DFT results

Within r²SCAN+D3(BJ), an isolated sheet of monoclinic Hf₄ZrSe₁₀ (C2/m, monoclinic) (2 ML) is found to have a calculated smallest direct gap of 1.292 eV.
The (110) surface of C (Fd-3m) (6.3 Å film, hydrogen-capped) was studied in DFT (r2SCAN), where its calculated smallest direct gap equals 2.689 eV. Measurements on bulk C (diamond, Fd-3m) find a smallest direct gap of 7.3 eV (Γ25'v to Γ15c).
The (0001) surface of rhombohedral Y₂O₃ (yttrium oxide) (R-3c, rhombohedral) (film 5.1 angstroms in thickness) was studied in DFT (r2SCAN), where its calculated smallest direct gap equals 2.984 eV. When bulk Y2O3 (Ia-3) is measured, the band gap is 5.5 eV.
α-cadmium sulfate was studied in r²SCANh+D4, where its calculated smallest direct gap equals 5.279 eV.
the rhombohedral NaYbS₂(11-20) surface (R-3m, rhombohedral) (film 7.8 angstroms in thickness) was studied in HSEsol (remark: 4f levels left out), where its calculated smallest direct gap equals 3.551 eV.
The (11-20) surface of Na3YCl6 (R-3) (3.5 Å film) was studied in DFT (PBEsol), where its calculated smallest direct gap equals 4.526 eV.
An isolated sheet of monoclinic Sn₂SSe₃ (P2₁/m, monoclinic) (1L) was studied in RPBE+D3, where its calculated smallest direct gap equals 1.045 eV.
The (001) surface of Mg6SiGe2 (Immm) (20.2 Å film) was studied in HSE06@PBE (remark: doubtful: the step to a band edge, which was taken from another method's bands, may not hold here), where its calculated smallest direct gap equals 0.812 eV.
The (010) surface of thenardite (sodium sulfate) (film 9.8 angstroms in thickness) was studied in HSE03, where its calculated smallest direct gap equals 5.864 eV.
Within rev-vdW-DF2, an isolated sheet of orthorhombic PbI₂ (lead iodide) (Cmce, orthorhombic) (4 ML) is found to have a calculated smallest direct gap of 2.280 eV. Experimentally, PbI2 (R-3m) has a band gap of 2.8 eV (film, 2 layers, scanning tunnelling spectroscopy).
Within hybrid DFT (HSE06), the (100) surface of orthorhombic CuInSe₂ (copper indium diselenide) (Pmn2₁, orthorhombic) (film 8.3 angstroms in thickness) is found to have a calculated smallest direct gap of 1.227 eV. Experimentally, bulk CuInSe2 (chalcopyrite, I-42d) has a band gap of 1.02 eV (approximate).
the β-silicon carbide(110) surface (7.7 Å film with H-terminated surfaces) was studied in DFT (r2SCAN), where its calculated smallest direct gap equals 2.603 eV. In experiments on bulk SiC (3C, F-43m), the smallest direct gap is 6.0 eV (298 K).